Calculated properties

With PBEsol, we obtain for TiCu2Al (P6_3/mmc, No. 194) a lowest optical-branch frequency at the BZ center (negative for an imaginary mode) of 110.7 1/cm.

Calculations on In3GaP2Sb2 (Pm, No. 6) with MACE-MPA-0 (machine-learned potential) yield a lowest optical-branch frequency at the BZ center (negative for an imaginary mode) of 33.45 1/cm.

With LDA, we obtain for AsCl3 (R-3, No. 148) (external pressure of 4 GPa) (remark: doubtful: it relaxed to a cell whose proportions differ from the given one's by over 8%) a lowest optical-branch frequency at the BZ center (negative for an imaginary mode) of 72.40 1/cm.

With PBEsol, we obtain for Ti3Co4Cu (R-3m, No. 166) a lowest optical-branch frequency at the BZ center (negative for an imaginary mode) of 135.2 1/cm.

With PBEsol, we obtain for MnAuIn (I4mm, No. 107) a lowest optical-branch frequency at the BZ center (negative for an imaginary mode) of 85.31 1/cm.

With PET-OMat-S (machine-learned potential), we obtain for CoNi4Ru2Al4 (P3m1, No. 156) a lowest optical-branch frequency at the BZ center (negative for an imaginary mode) of 73.44 1/cm.

Calculations on La3Li3Bi4 (I-43d) with MACE-MPA-0 (machine-learned potential) yield a lowest optical-branch frequency at the BZ center (negative for an imaginary mode) of 54.49 1/cm.

Calculations on Y2Co4Si3P (P4mm) with PET-OMat-S (machine-learned potential) yield a lowest optical-branch frequency at the BZ center (negative for an imaginary mode) of 121.4 1/cm.

Calculations on NbB2 (P6/mmm, No. 191) (using the CrB2 cell parameters) with PBEsol yield a lowest optical-branch frequency at the BZ center (negative for an imaginary mode) of 610.2 1/cm.

With PET-OMat-S (machine-learned potential), we obtain for Sr2NiReO6 (Fm-3m) a lowest optical-branch frequency at the BZ center (negative for an imaginary mode) of -114.9 1/cm.

With PBEsol, we obtain for C4H10Cl2N6O4Zn (P2_1/c, No. 14) a lowest optical-branch frequency at the BZ center (negative for an imaginary mode) of 33.76 1/cm, an ε_∞ (isotropic average) of 2.795 and a directionally averaged long-wavelength refractive index of 1.672.

With PBEsol, we obtain for TiTaCu5Pt (Pmm2) a lowest optical-branch frequency at the BZ center (negative for an imaginary mode) of 46.96 1/cm.

Calculations on vacancy-ordered double perovskite Rb2PtCl6 with PBEsol yield a lowest optical-branch frequency at the BZ center (negative for an imaginary mode) of 44.53 1/cm, an ε_∞ (isotropic average) of 3.342, a directionally averaged long-wavelength refractive index of 1.828 and a linear birefringence (e-ray index minus o-ray index) of 0.000. As measured, it has a refractive index of 1.817 (powder, at 589 nm, grain immersion in white light).

With PET-OMAD-S (machine-learned potential), we obtain for La2Pd2Au3 (C2/m, No. 12) a lowest optical-branch frequency at the BZ center (negative for an imaginary mode) of 38.37 1/cm.

With HSE06, we obtain for Pd4Zn3Al (I4/mmm, No. 139) a lowest optical-branch frequency at the BZ center (negative for an imaginary mode) of 88.29 1/cm.

Calculations on C5H5NS3 (P-1, No. 2) with rVV10 yield a lowest optical-branch frequency at the BZ center (negative for an imaginary mode) of 39.64 1/cm.